compound, symmetry, system, functional, remark, result, expt.
Ga2SnGeS6, "Fdd2, No. 43", on the r2SCAN+rVV10 structure, an optimally tuned hybrid with spin-orbit coupling, -, theoretical band gap 2.66 eV, -
LiInS2, "Pna21, No. 33", -, PBEsol, -, energy of formation -0.94 eV per atom, -
tetragonal zircon BiVO4, -, -, r2SCAN+D4, -, isotropic shear modulus 37.9 GPa; isotropic Young's modulus 104 GPa; isotropic Poisson's ratio 0.365; elastic constant C11 214 GPa; elastic constant C12 47.2 GPa; elastic constant C13 92.4 GPa, -
NaCrSi2O6, C2/c, -, B3LYP, -, volume 10.8 Å³ per atom, "volume = 10.50 Å³/atom (297 K, diffraction)"
chalcopyrite CdGeAs2, I-42d, -, HSE06+D3, -, theoretical band gap 0.71 eV, "band gap = 0.53 eV (chalcopyrite, 298 K)"
rock-salt CrN, Fm-3m, -, r2SCAN-L, -, lattice constant a 4.143 Å, a = 4.15 Å (fcc)
filled skutterudite PrFe4P12, -, -, vdW-DF-cx, 4f moments left out, spin moment of Fe 0.00 μB, -
NaBa4Sb3O12, "Im-3m, No. 229", -, revPBE, -, lattice constant a 8.470 Å, a = 8.221 Å (cubic)
BaCuSeF, "P4/nmm, No. 129", -, HSE06+D3, -, volume 19.5 Å³ per atom, -
SrAl2O4, "P21, No. 4", -, r²SCAN, -, volume 13.7 Å³ per atom, volume = 13.71 Å³/atom (diffraction)
wurtzite InN, P63mc, -, RPBE, -, elastic constant C33 194 GPa; elastic constant C44 46.7 GPa; elastic constant C66 53.0 GPa, "InN (P63mc): C33 = 265 GPa (film, grazing-incidence inelastic x-ray scattering), C44 = 55 GPa (film, grazing-incidence inelastic x-ray scattering), C66 = 58 GPa (film, grazing-incidence inelastic x-ray scattering)"
GdNi, "Cmcm, No. 63", -, AM05, -, lattice constant a 3.675 Å; lattice constant b 10.163 Å; lattice constant c 4.177 Å, "a = 3.764, b = 10.329, c = 4.242 Å (diffraction, on the paper's own axes)"
KIO4, I41/a, -, BLYP, -, lattice constant a 5.938 Å; lattice constant c 13.265 Å, "a = 5.75, c = 12.63 Å (tetragonal)"
MnP-type CrAs, -, -, BLYP, -, spin moment of Cr 2.52 μB; spin moment of As 0.00 μB, "ordered moment = 1.7 μB (orthorhombic MnP-type, powder, for Cr, neutron diffraction)"
Re4Si7, "Cm, No. 8", -, r²SCAN, -, volume 13.7 Å³ per atom, -
alpha-Zn3P2, -, on the r2SCAN structure, PBE0, -, theoretical band gap 1.81 eV, band gap = 1.5 eV
tetragonal BiOBr, -, -, r2SCAN0, -, energy of formation -1.19 eV per atom, formation enthalpy = -297 kJ/mol
rocksalt EuS, -, -, PBEsol, -, energy of formation -2.26 eV per atom, "formation enthalpy = -451.9 kJ/mol (cubic, 298 K)"
chalcopyrite CuAlSe2, I-42d, -, r2SCAN+D4, -, energy of formation -0.74 eV per atom, -
orthorhombic I, "Cmce, No. 64", -, r²SCAN, -, volume 43.9 Å³ per atom, volume = 42.63 Å³/atom (diffraction)
defect chalcopyrite HgIn2Se4, -, -, PBE0, -, lattice constant a 5.948 Å; lattice constant c 11.663 Å, "a = 5.76, c = 11.8 Å"
C15 GdAl2, -, -, RPBE, -, volume 21.2 Å³ per atom, -
tetragonal CsPb2Br5, I4/mcm, -, BEEF-vdW, -, isotropic shear modulus 6.95 GPa; isotropic Young's modulus 17.4 GPa; isotropic Poisson's ratio 0.254; elastic constant C11 23.2 GPa; elastic constant C12 15.5 GPa; elastic constant C13 5.8 GPa, -
shandite Co3Sn2S2, -, -, r2SCAN+D4, -, lattice constant a 5.338 Å; lattice constant c 12.964 Å, "a = 5.375, c = 13.189 Å (powder XRD)"
Bi2MnTe4, "R-3m, No. 166", -, PBE, -, volume 33.3 Å³ per atom, volume = 31.69 Å³/atom (diffraction)
Hg2SO4, "P2/c, No. 13", -, "HSE06, corrected for spin-orbit coupling", -, energy of formation -1.01 eV per atom, formation enthalpy = -741.7 kJ/mol (298 K)
orthorhombic YFeO3, "Pnma, No. 62", -, vdW-DF3-opt2, without LO-TO splitting, top optical phonon 557 cm⁻¹, -
orthorhombic Ag2SO4, Fddd, -, revPBE+D3, -, volume 14.0 Å³ per atom, volume = 13.40 Å³/atom (diffraction)
A15 Mo3Al, Pm-3n, -, r²SCAN, -, lattice constant a 4.946 Å, a = 4.95 Å (A15)
CsCl-type LuPd, Pm-3m, -, r2SCANh, -, energy of formation -0.98 eV per atom, -
cubic GaV4Se8, -, -, rVV10, -, theoretical band gap 0.00 eV, "band gap = 0.17 eV (cubic lacunar spinel, single crystal, 300 K, infrared reflectivity)"
La5Ge3, "P63/mcm, No. 193", -, r²SCAN, -, energy of formation -0.81 eV per atom, -